Computed values

compound	space group	case	method	remark	result	observed
Sn2SSe	Pmn2_1	biaxially strained by -1% in the (010) plane	rev-vdW-DF2	-	atomic volume 25.7 Å³ per atom	-
NbHfN2	C2/m	ordered R-3m structure	DFT-r2SCAN	-	atomic volume 11.1 Å³ per atom	-
MoW3O12	P4	-3% [001] uniaxial strain, lateral dimensions fixed	DFT-PBE	doubtful	hole effective mass (harmonic mean over directions) 3.958 m_e	-
SrO	P6_3/mmc	initialized in the P63/mmc phase	rigid-ion Morse (force field)	-	atomic volume 21.0 Å³ per atom	SrO (Fm-3m): volume 17.18 Å³/atom (diffraction)
marcasite-type RuAs2	-	under uniaxial strain of +0.75% in the [010] direction	DFT-r2SCAN	-	conduction-band effective mass 0.77 m_e	-
rock-salt ZrC	Fm-3m	-	DFT-PBEsol	without LO-TO splitting	top zone-centre optical mode 442 cm⁻¹	zone-centre TO phonon 434 cm⁻¹ (zone-centre optical mode, TO and LO not distinguished)
Sn5ZnP2BiAs	Amm2	-	DFT-PBE	-	DOS within ~0.2 eV of E_F 0.406 states/eV per atom	-
ZnCuO2	P3m1	-	DFT (LDA)	-	atomic volume 11.2 Å³ per atom	-
PdSb	F-43m	-	LDA (VWN)	doubtful: it includes the strain energy of another functional's geometry	relative energy vs. the P63/mmc polymorph 481.8 meV atom⁻¹	-
Zr3Si3N8	P-6	biaxially strained by +0.8% in the (0001) plane	HSE06@PBE	-	computed minimum direct energy gap 3.345 eV	-
WS3	P4/nmm	-	AM05	doubtful: it relaxed to a cell whose proportions differ from the given one's by over 8%	enthalpy of formation -0.10 eV atom⁻¹	-
RuTiBa2O6	P4/mmm	external pressure of 2 GPa	DFT-PBE	-	computed band gap 0.00 eV	-
BaPt5	P6/mmm	-0.5% biaxial strain in the (11-20) plane	DFT-PBEsol	-	atomic volume 18.9 Å³ per atom	-
Sn2CdPbS4	C2/m	-	DFT-PBEsol	-	enthalpy of formation -0.49 eV atom⁻¹	-
V4CN3	P3m1	external pressure of 4.5 GPa	optB88-vdW	-	DOS within ~0.2 eV of E_F 0.712 states/eV per atom	-
AlBN2	P3m1	-	HSE06@PBE	-	computed band gap 5.27 eV	-
Ca4Fe2NiC5	C2/m	-	DFT-PBE	-	a 11.20 Å; b 3.683 Å; unit cell dimension c 10.06 Å; conventional unit-cell parameter β 112.1 deg	-
perovskite-type NbRbO3	Amm2	biaxially strained by -3% in the (001) plane	DFT-PBEsol	-	lowest Γ-point phonon frequency excluding acoustic modes (imaginary reported as negative) 159.3 cm⁻¹; relative permittivity ε_r (electronic contribution, averaged over directions) 5.321; long-wavelength refractive index n_∞ averaged over polarisation directions 2.307	-
TiHf2O6	P-3m1	-	DFT-r2SCAN	-	conduction-band effective mass 2.21 m_e	-
Cr2Ti2BaO9	Pmmn	-	DFT-r2SCAN	-	net magnetization 0.29 Bohr magnetons per atom	-
rhombohedral Al4C3	R-3m	+1.2% biaxial strain in the (11-20) plane	WC	-	computed minimum direct energy gap 1.879 eV	-
GaAlAs2	P3m1	-	GLLB-SC	-	computed band gap 1.38 eV	-
HgLa3N	Pm-3m	external pressure of 1 GPa	PET-MAD-S 1.6 (machine-learned potential)	-	atomic volume 25.5 Å³ per atom	-
Nb3HfO8	Immm	biaxially strained by -2.4% in the (001) plane	DFT-PBEsol	-	computed band gap 0.00 eV	-